Simulation summary

compound & space group & theory & volume per atom [Å³/atom] & experiment \\
\hline
monoclinic C$_{8}$H$_{16}$MnN$_{8}$O$_{6}$ & P2$_{1}$/c & r2SCAN+rVV10 & 9.4 & - \\
cubic ZnPt$_{6}$Sb & Fm$\bar{3}$m & r2SCAN & 15.6 & - \\
tetragonal AmRb$_{3}$F$_{8}$ & I4/mmm & r2SCAN & 19.1 & - \\
orthorhombic LaBaSi$_{2}$ & Amm2 & r2SCAN & 28.7 & - \\
monoclinic Ac$_{2}$CeK$_{3}$O$_{6}$ & C2/m & r2SCAN+U & 19.4 & - \\
monoclinic Au$_{6}$ZrSc$_{2}$ & C2/m & r2SCAN & 18.7 & - \\
TlAg2Np3S8 & R3m & r2SCAN+rVV10 & 24.8 & - \\
C12H12Cu3N8 & P-1 & r2SCAN+rVV10 & 9.7 & volume = 10.28 Å³/atom (123 K, diffraction) \\
monoclinic ZrIn$_{2}$S$_{3}$ & P2$_{1}$/m & r2SCAN+rVV10 & 24.5 & - \\
tetragonal Sn$_{6}$Fe$_{4}$La & I$\bar{4}$2m & r2SCAN & 21.1 & - \\
MnIn2Se2S2 & R3m & r2SCAN+rVV10 & 24.6 & - \\
orthorhombic CuMgY$_{2}$ & Cmcm & r2SCAN & 24.6 & - \\
C8H13I2NO & P21 & r2SCAN+rVV10 & 11.6 & - \\
monoclinic ScCuSrS$_{3}$ & C2/m & r2SCAN & 20.4 & - \\
monoclinic VPaCl$_{6}$ & C2/m & r2SCAN+U+rVV10 & 26.3 & - \\
FeAl4 & C2/c & r2SCAN & 17.0 & - \\